{"formula": "TaIr", "sg": "Cmmm", "xc": "HSE06", "lowest optical phonon at the zone centre (negative if imaginary) [cm⁻¹]": 46.90}
{"formula": "PbSiO4", "sg": "C2221", "xc": "LDA", "remark": "doubtful: it relaxed to a cell whose proportions differ from the given one's by over 8%", "energy of formation [eV per atom]": -1.90}
{"formula": "Mg5STe4", "sg": "Imm2", "xc": "r2SCAN", "remark": "without LO-TO splitting", "top optical phonon [cm⁻¹]": 331}
{"formula": "ZnSnSe3", "sg": "R-3", "xc": "TASK", "mean electron mass [electron masses]": 0.16}
{"formula": "In7P2As3Sb2", "sg": "R3m", "case": "-2.25% uniaxial strain parallel to [1-100]", "xc": "r2SCAN", "energy relative to the unstrained cell [meV/atom]": 3.093, "uniaxial stress, positive in tension [GPa]": -1.559}
{"formula": "MnPd2In", "sg": "Fm-3m", "case": "+1.5% biaxial strain in the (001) plane", "xc": "HSE06", "volume [Å³ per atom]": 16.6}
{"formula": "Ga2SbSe4", "sg": "I4/m", "xc": "PBEsol", "volume [Å³ per atom]": 25.0}
{"formula": "epsilon-InSe", "sg": "P-6m2", "case": "+2.4% uniaxial strain parallel to [0001]", "xc": "LDA", "remark": "without LO-TO splitting", "top optical phonon [cm⁻¹]": 231, "experiment": "unstrained InSe (P-6m2): highest zone-centre phonon = 226 cm⁻¹ (Raman scattering)"}